| Formula | Space group | System | Theory | Remark | Result | experiment |
|---|---|---|---|---|---|---|
| RuN2 | Pnnm | - | r²SCAN | - | bulk modulus 310 GPa | bulk modulus 330 GPa (equation of state) |
| Ag2O3 | Fdd2 | - | r²SCAN | - | lattice constant a 10.51 Å; lattice constant b 12.92 Å; lattice constant c 3.681 Å; density 7.012 g/cm³; mean distance to the nearest neighbour 1.984 Å; mean distance from Ag to its 4 nearest neighbours 2.015 Å | a = 10.49, b = 12.869, c = 3.664 Å (diffraction, on the paper's own axes), density 7.084 g/cm³ |
| Br2Cl2Zr | P2/c | - | r2SCAN+D3(BJ) | - | energy of formation -1.98 eV per atom | - |
| Mg2Pt3Ta | P4/mmm | - | HSE | - | energy of formation -0.89 eV per atom | - |
| AuCsHgTe2 | Cmme | - | LDA | - | computed band gap 0.85 eV | - |
| Ge2SeTe | Pm | - | r2SCAN+rVV10 | - | energy of formation -0.07 eV per atom | - |
| Ba2SSeSr2Te2 | Pmm2 | superlattice with 1/1 periodicity | LAK | - | computed band gap 2.12 eV | - |
| Ag2AsMg2P | P4/nmm | superlattice with 4/4 periodicity | AM05 | doubtful: it includes the strain energy of another functional's geometry | energy of formation -0.28 eV per atom | - |
| AsCuPZr2 | P3m1 | superlattice with 2/2 periodicity | HSE | - | computed band gap 0.00 eV | - |
| CoAlGe | P4/nmm | - | WC | - | density of states within about 0.4 eV of the Fermi level 0.486 states/eV per atom; spin polarisation near the Fermi level 11.24 %; largest spin moment on one atom 0.363 μB | - |
| AlGaZn2 | C2/m | - | r²SCAN | - | mean distance from Al to its 12 nearest neighbours 2.790 Å | - |
| CoSn2 | I4/mcm | - | r²SCAN | - | density of states within about 0.4 eV of the Fermi level 0.506 states/eV per atom | - |
| GaIr2Sn | P-6m2 | - | r²SCAN | - | density of states within about 0.4 eV of the Fermi level 0.423 states/eV per atom | - |
| Ir2MgSn2 | Pmmn | - | optB88-vdW | - | density of states within about 0.4 eV of the Fermi level 0.410 states/eV per atom | - |
| SnAu | P6/mmm | 4 + 4 superlattice | GGA-PBEsol | - | density of states within about 0.4 eV of the Fermi level 0.385 states/eV per atom | - |
| Pb3SnSeSTe2 | Pm | 2 + 2 superlattice | HSE | - | refractive index at 193 nm 1.079; extinction coefficient at 193 nm 1.628 | - |